LDA gives InMnVH6 (space group P312) a D(E) averaged from about 0.2 eV below to about 0.2 eV above E_F of 0.506 states/eV per atom and a largest single-site spin moment (m_max) of 0.001 Bohr magnetons. PBEsol predicts that Zr3GeO8 (space group P-43m) has a CBM effective mass of 2.05 mₑ. RPA@r²SCAN gives BeZnSe2 (space group P-4m2) a mixing energy relative to ZnSe and BeSe in the F-43m structure of 33.12 meV per atom. PBEsol predicts that BaTiV2O8 (space group P-3m1) has a G_H of 33.63 GPa, a Hill Young's modulus E_H of 87.90 GPa, an elastic constant C11 of 149.2 GPa, an elastic constant C12 of 76.11 GPa and an elastic constant C13 of 39.42 GPa. HSE06 gives CsLiMnTe2 (space group I-4m2) (biaxially strained by -1.6% in the (001) plane) (remark: not the ground state) a strain perpendicular to the (001) plane of 1.238 %. PET-MAD-S 1.6 (machine-learned potential) predicts that PtSnS (space group Pca2_1) has a K_0 of 115 GPa. r2SCAN predicts that rutile MgF2 (space group P4_2/mnm) has a static ε_r of 5.1. In the lab, it shows a static permittivity of 5.289 (powder, 300 K, capacitance at 1 kHz). optB88-vdW gives ZrAuAl2 (space group P4/mmm) a lowest zone-center optical phonon frequency (negative if imaginary) of 76.47 cm⁻¹. TASK predicts that HgCd3Se2Te2 (space group Cmm2) has a CBM effective mass of 0.10 mₑ. r2SCAN gives CaPbTe2 (space group R-3m) a formation energy from the elements of -1.20 eV atom⁻¹. r2SCAN predicts that Ti4RhCu (space group P4/mmm) has a phonon-limited basal-plane resistivity at room temperature of 18.26 uOhm cm, a ρ_ph(300 K) along c of 51.86 uOhm cm, a λ_e-ph of 0.230 and a conduction-electron mean free path at room temperature of 8.384 nm. TPSS gives AgZnSn (space group F-43m) a D(E) averaged from about 0.2 eV below to about 0.2 eV above E_F of 0.346 states/eV per atom and an average Fermi velocity of 11.60 10⁵ m/s. PET-OMat-S (machine-learned potential) predicts that GdTmIn (space group P6_3/mmc) has an elastic-constant Debye temperature T_D of 189.7 K. LDA predicts that rutile-type ZrO2 (at a pressure of 2 GPa) has a calculated energy band gap of 3.53 eV. Measurements on ZrO2 (phase not stated) at ambient pressure find a band gap of 5.8 eV. PBEsol predicts that MgCdTe2 (space group P-4m2) (at 0.5 GPa) has a calculated smallest direct gap of 1.466 eV. r2SCAN predicts that wolframite-type MgWO4 (space group P2/c) (-2% biaxial strain in the (001) plane) has a volume of 10.6 Å³/atom. Experimentally, unstrained MgWO4 (P2/c) has a volume of 11.00 Å³/atom (diffraction).